Computed values

With PET-MAD-S 1.6 (machine-learned potential), we obtain for RbC8 (space group P6/mmm) a shear modulus (Hill average) of 48.43 GPa, a Young's modulus (Hill average) of 122.1 GPa, an elastic constant C11 of 451.9 GPa, an elastic constant C12 of 95.15 GPa, an elastic constant C13 of -4.17 GPa and an elastic constant C33 of 54.13 GPa.

Calculations on Mn₆FeNi (space group Pm-3) with r2SCAN (remark: doubtful) yield a shear modulus (Hill average) of 97.41 GPa, a Young's modulus (Hill average) of 263.9 GPa, an elastic constant C11 of 528.5 GPa, an elastic constant C12 of 189.8 GPa, an elastic constant C44 of 66.09 GPa and a Poisson's ratio (Hill average) of 0.355.

With PET-OMAD-S (machine-learned potential), we obtain for PtPdMg2 (space group C2/m) a shear modulus (Hill average) of 37.98 GPa, a Young's modulus (Hill average) of 102.5 GPa, a Poisson's ratio (Hill average) of 0.350, a longitudinal speed of sound in a polycrystal of 4.244 km/s, a transverse speed of sound in a polycrystal of 2.039 km/s and an elastic Debye temperature of 271.4 K.

With MACE-MPA-0 (machine-learned potential), we obtain for NbTa₂O₆ (space group P-3m1) (remark: doubtful: it relaxed to a cell whose proportions differ from the given one's by over 8%) a shear modulus (Hill average) of 63.18 GPa, a Young's modulus (Hill average) of 177.0 GPa, an elastic constant C11 of 382.8 GPa, an elastic constant C12 of 246.8 GPa, an elastic constant C13 of 270.6 GPa and an elastic constant C33 of 334.5 GPa.

Calculations on PbSi₄Ge₅ (space group I-4m2) with GFN1-xTB (tight binding) yield a shear modulus (Hill average) of 30.95 GPa, a Young's modulus (Hill average) of 80.79 GPa, an elastic constant C11 of 116.1 GPa, an elastic constant C12 of 36.28 GPa and an elastic constant C13 of 53.98 GPa.

With PET-OMat-S (machine-learned potential), we obtain for InAgCu₂ (space group P-3m1) a shear modulus (Hill average) of 19.09 GPa, a Young's modulus (Hill average) of 53.20 GPa, an elastic constant C11 of 97.48 GPa, an elastic constant C12 of 69.58 GPa, an elastic constant C13 of 73.26 GPa and an elastic constant C33 of 131.7 GPa.

With PET-OMat-S (machine-learned potential), we obtain for Ga₂Al₂SbPAs₂ (space group Ama2) a shear modulus (Hill average) of 37.39 GPa, a Young's modulus (Hill average) of 93.18 GPa, a highest zone-centre vibration of the computed cell of 376.1 cm⁻¹, an energy relative to the Fmm2 order of 12.20 meV/atom, a Poisson's ratio (Hill average) of 0.246 and a Vickers hardness (empirical estimate) of 5.645 GPa.

Calculations on Ge₃N₄ (space group I-43d) with MACE-MPA-0 (machine-learned potential) yield a shear modulus (Hill average) of 90.07 GPa, a Young's modulus (Hill average) of 231.7 GPa, an elastic constant C11 of 253.1 GPa, an elastic constant C12 of 144.0 GPa, an elastic constant C44 of 126.0 GPa and a Poisson's ratio (Hill average) of 0.286. Measurements on Ge3N4 (γ, spinel, Fd-3m) find a shear modulus of 141 GPa (nanoindentation).

Calculations on Ba₂Pd₄PAs₃ (space group P4mm) with PET-OMat-S (machine-learned potential) yield a shear modulus (Hill average) of 25.78 GPa, a Young's modulus (Hill average) of 67.47 GPa, an elastic constant C11 of 123.5 GPa, an elastic constant C12 of 23.77 GPa, an elastic constant C13 of 42.30 GPa and an elastic constant C33 of 73.18 GPa.

With PET-OMat-S+D3(BJ) (machine-learned potential), we obtain for Y₂ScInN₄ (space group Cmme) a shear modulus (Hill average) of 110.0 GPa, a Young's modulus (Hill average) of 270.4 GPa, a highest zone-centre vibration of the computed cell of 609.9 cm⁻¹, an energy relative to the I-4m2 order of -1.669 meV/atom, a Poisson's ratio (Hill average) of 0.229 and a longitudinal speed of sound in a polycrystal of 7.123 km/s.

With MACE-MPA-0 (machine-learned potential), we obtain for TiAl₃ (space group Pm-3m) (on the lattice of HfAl3) a shear modulus (Hill average) of 46.35 GPa, a Young's modulus (Hill average) of 113.3 GPa, an elastic constant C11 of 117.3 GPa, an elastic constant C12 of 43.17 GPa, an elastic constant C44 of 53.84 GPa and a Poisson's ratio (Hill average) of 0.222. When unstrained TiAl3 (I4/mmm) is measured, the Poisson's ratio is 0.18. When unstrained TiAl3 (tI8, I4/mmm) is measured, the shear modulus is 93 GPa (polycrystal, average of single-crystal constants) and the Young's modulus is 215.7 GPa (polycrystal, average of single-crystal constants).

With MACE-MPA-0+D3(BJ) (machine-learned potential), we obtain for Mo₂S₃Te (space group Imm2) a shear modulus (Hill average) of 37.35 GPa, a Young's modulus (Hill average) of 93.68 GPa and a Poisson's ratio (Hill average) of 0.254.

With PET-MAD-S 1.6 (machine-learned potential), we obtain for Cs₂AuPCl₆ (space group P4/mmm) a shear modulus (Hill average) of 14.88 GPa, a Young's modulus (Hill average) of 37.94 GPa, an elastic constant C11 of 68.49 GPa, an elastic constant C12 of 27.59 GPa, an elastic constant C13 of 13.35 GPa and an elastic constant C33 of 31.72 GPa.

Calculations on Ga₆PN₅ (space group P31m) with PET-OMAD-S (machine-learned potential) yield a shear modulus (Hill average) of 89.61 GPa, a Young's modulus (Hill average) of 225.5 GPa, an elastic constant C11 of 288.3 GPa, an elastic constant C12 of 103.9 GPa, an elastic constant C13 of 72.35 GPa and an elastic constant C33 of 325.6 GPa.

With SevenNet-0 (machine-learned potential), we obtain for LuScTa₂O₈ (space group P2) a shear modulus (Hill average) of 60.47 GPa, a Young's modulus (Hill average) of 160.6 GPa, a Poisson's ratio (Hill average) of 0.328, a longitudinal speed of sound in a polycrystal of 5.443 km/s, a transverse speed of sound in a polycrystal of 2.757 km/s and an elastic Debye temperature of 398.1 K.

Calculations on InGaAs2 (space group P3m1) (on the lattice of InGaSb2) with PBEsol yield a shear modulus (Hill average) of 23.03 GPa, a Young's modulus (Hill average) of 47.90 GPa, an elastic constant C11 of 49.36 GPa, an elastic constant C12 of 3.89 GPa, an elastic constant C13 of -1.50 GPa and an elastic constant C33 of 55.63 GPa.

Calculations on Cd6S3Se2Te (space group Cm) with Stillinger-Weber (force field) yield a shear modulus (Hill average) of 32.68 GPa and a Young's modulus (Hill average) of 81.83 GPa.

With PET-OMat-S (machine-learned potential), we obtain for LaRu₂FeO₆ (space group R3) a shear modulus (Hill average) of 44.21 GPa, a Young's modulus (Hill average) of 122.0 GPa, an elastic constant C11 of 263.2 GPa, an elastic constant C12 of 169.8 GPa, an elastic constant C13 of 137.2 GPa and an elastic constant C33 of 173.4 GPa.

With SevenNet-0 (machine-learned potential), we obtain for HgZnS₂ (space group P3m1) a shear modulus (Hill average) of 18.48 GPa, a Young's modulus (Hill average) of 49.68 GPa, an elastic constant C11 of 76.35 GPa, an elastic constant C12 of 43.87 GPa, an elastic constant C13 of 35.25 GPa and an elastic constant C33 of 98.42 GPa.

Calculations on HfV₂WN₂ (space group P4mm) with PET-OMat-S (machine-learned potential) yield a shear modulus (Hill average) of 119.6 GPa, a Young's modulus (Hill average) of 309.4 GPa, an elastic constant C11 of 388.8 GPa, an elastic constant C12 of 205.1 GPa, an elastic constant C13 of 159.3 GPa and an elastic constant C33 of 420.1 GPa.

With PET-OMat-S (machine-learned potential), we obtain for TiV₃Co₄Si₄ (space group Pm) a shear modulus (Hill average) of 102.0 GPa, a Young's modulus (Hill average) of 260.7 GPa, a Poisson's ratio (Hill average) of 0.278, a longitudinal speed of sound in a polycrystal of 7.324 km/s, a transverse speed of sound in a polycrystal of 4.064 km/s and an elastic Debye temperature of 583.9 K.

Calculations on Mg₂Si (space group Fm-3m) with PBE yield a shear modulus (Hill average) of 45.70 GPa, a Young's modulus (Hill average) of 107.2 GPa, an elastic constant C11 of 116.7 GPa, an elastic constant C12 of 23.59 GPa and an elastic constant C44 of 45.12 GPa. Experimentally, it has a shear modulus of 47.6 GPa (Voigt average from measured stiffnesses), a Young's modulus of 117 GPa, a C11 of 121 GPa (single crystal, 298 K, adiabatic), a C12 of 22 GPa and a C44 of 46.4 GPa (single crystal, 298 K, adiabatic).

With PET-MAD-S 1.6 (machine-learned potential), we obtain for MoN (space group P6₃/mmc) (on the lattice of NbN) a shear modulus (Hill average) of 112.9 GPa, a Young's modulus (Hill average) of 293.5 GPa, an elastic constant C11 of 381.3 GPa, an elastic constant C12 of 163.4 GPa, an elastic constant C13 of 160.3 GPa and an elastic constant C33 of 481.8 GPa. Experimentally, unstrained MoN (P63mc) has a shear modulus of 190 GPa (ultrasonic sound velocities).

With PET-MAD-S 1.6 (machine-learned potential), we obtain for In₂PAs (space group R3m) a shear modulus (Hill average) of 26.40 GPa, a Young's modulus (Hill average) of 69.08 GPa, an elastic constant C11 of 101.5 GPa, an elastic constant C12 of 42.20 GPa, an elastic constant C13 of 36.23 GPa and an elastic constant C33 of 109.2 GPa.

Calculations on Sc2GaN3 (space group I4/mmm) (on the lattice of Sc2InN3) with PBE yield a shear modulus (Hill average) of 98.24 GPa, a Young's modulus (Hill average) of 234.0 GPa, an elastic constant C11 of 307.6 GPa, an elastic constant C12 of -5.83 GPa and an elastic constant C13 of 91.27 GPa.

Calculations on CuPt-ordered InGaSb₂ with PBE+D3(BJ) yield a shear modulus (Hill average) of 23.34 GPa, a Young's modulus (Hill average) of 59.54 GPa, an elastic constant C11 of 78.12 GPa, an elastic constant C12 of 28.70 GPa, an elastic constant C13 of 24.33 GPa and an elastic constant C33 of 87.06 GPa.

With PET-MAD-S 1.6 (machine-learned potential), we obtain for Ge₃Sb₄ (space group P6₃/m) a shear modulus (Hill average) of 9.27 GPa, a Young's modulus (Hill average) of 25.11 GPa, an elastic constant C11 of 38.02 GPa, an elastic constant C12 of 20.50 GPa, an elastic constant C13 of 23.78 GPa and an elastic constant C33 of 49.40 GPa.

With MACE-MPA-0 (machine-learned potential), we obtain for LuInGa₂O₆ (space group R3) a shear modulus (Hill average) of 68.64 GPa, a Young's modulus (Hill average) of 181.7 GPa, an elastic constant C11 of 286.2 GPa, an elastic constant C12 of 143.9 GPa, an elastic constant C13 of 107.6 GPa and an elastic constant C33 of 264.5 GPa.

With MACE-MPA-0 (machine-learned potential), we obtain for Cd4SeTe3 (space group P-4m2) (on the lattice of Hg4SeTe3) a shear modulus (Hill average) of 12.26 GPa, a Young's modulus (Hill average) of 32.65 GPa, an elastic constant C11 of 52.54 GPa, an elastic constant C12 of 16.22 GPa, an elastic constant C13 of 27.50 GPa and an elastic constant C33 of 42.90 GPa.

With GFN1-xTB (tight binding), we obtain for InP (space group P-6m2) a shear modulus (Hill average) of 37.21 GPa, a Young's modulus (Hill average) of 97.85 GPa and an energy relative to the wurtzite structure of 157.7 meV/atom. As measured, InP (F-43m) has a shear modulus of 34.3 GPa (isotropic average of measured elastic constants) and a Young's modulus of 95 GPa (polycrystal).

Calculations on BeCd₂Se₂Te (space group P3m1) with PET-OMAD-S (machine-learned potential) yield a shear modulus (Hill average) of 19.53 GPa, a Young's modulus (Hill average) of 52.13 GPa, an elastic constant C11 of 79.01 GPa, an elastic constant C12 of 36.12 GPa, an elastic constant C13 of 36.22 GPa and an elastic constant C33 of 101.3 GPa.

With PET-OMat-S (machine-learned potential), we obtain for LiNi₄Au₂Cd (space group Pmmm) a shear modulus (Hill average) of 32.08 GPa and a Young's modulus (Hill average) of 87.96 GPa.